YBCO (Ba2YCu3O7): calculated and measured properties

Poisson's ratio: calculated: r2SCANh 0.274; r2SCAN+D3 0.28; PBEsol 0.295; rev-vdW-DF2 0.291; LDA 0.298; HSEsol 0.276; RPBE 0.275; r²SCAN 0.28; revTPSS 0.286; r2SCAN+U 0.276; optB86b-vdW 0.292; PBE 0.289; BLYP 0.279; revPBE 0.279 | lab: 0.26; 0.163 (4.2% porosity, nominal oxygen content); 0.21 (ceramic, oxygen content 7-x)
Transverse speed of sound: calculated: r²SCAN 3.19 km/s; PBEsol 3.08 km/s; vdW-DF-cx 3.1 km/s; r2SCAN+U 3.17 km/s; LDA 3.19 km/s; PBE 2.94 km/s; revPBE+D3 3.03 km/s; revPBE 2.84 km/s; r2SCAN+D3 3.23 km/s; rev-vdW-DF2 3.05 km/s; PBE+D3 3.03 km/s; BLYP 2.81 km/s; r2SCAN+D4 3.21 km/s; vdW-DF2 2.86 km/s | lab: 2.6 km/s (ceramic, 300 K)
Bulk modulus: calculated: PBE 110 GPa; r2SCANh, Reuss's bound, as under hydrostatic pressure 119 GPa; BEEF-vdW, Reuss's bound, as under hydrostatic pressure 97 GPa; revPBE+D3 117 GPa; PBEsol 132 GPa; r2SCAN+rVV10 134 GPa; LDA 148 GPa; vdW-DF3-opt2, Reuss's bound, as under hydrostatic pressure 121 GPa; r²SCAN 126 GPa; r2SCAN, Reuss's bound at 300 K 107 GPa; RPBE, Reuss's bound, as under hydrostatic pressure 79.6 GPa; r2SCAN+U, Reuss's bound, as under hydrostatic pressure 116 GPa; HSEsol 132 GPa; PBE+D3, Reuss's bound, as under hydrostatic pressure 117 GPa | lab: 106 GPa (powder, 0 K, ultrasonic pulse-echo); 114.8 GPa (single crystal, high-pressure X-ray diffraction); 103 GPa (oxygen-deficient O7-δ, high-pressure X-ray diffraction); 125 GPa (adiabatic; optimal oxygen content, O7-δ)
Volume: calculated: revPBE 14.01 Å³/atom; LDA 12.48 Å³/atom; r2SCAN+U 13.34 Å³/atom; RPBE 14.17 Å³/atom; PBEsol, at 300 K with vibrations, on the crystal relaxed again in that 13.15 Å³/atom; BLYP 14.29 Å³/atom; r2SCANh 13.21 Å³/atom; r2SCAN+D3 13.06 Å³/atom; vdW-DF2 14.55 Å³/atom; MACE-MPA-0 (machine-learned potential) 13.77 Å³/atom; r²SCAN 13.23 Å³/atom; PBE 13.61 Å³/atom; revTPSS 13.19 Å³/atom; PBEsol 12.93 Å³/atom | lab: 13.33 Å³/atom (diffraction); 13.24 Å³/atom (diffraction)
Density: calculated: PBE 6.25 g/cm³; r²SCAN 6.43 g/cm³; r2SCAN+rVV10 6.52 g/cm³; PBEsol 6.568 g/cm³ | lab: 6.383 g/cm³ (X-ray density); 6.3 g/cm³ (orthorhombic, ceramic, 298 K, theoretical full density, oxygen-deficient O7-y)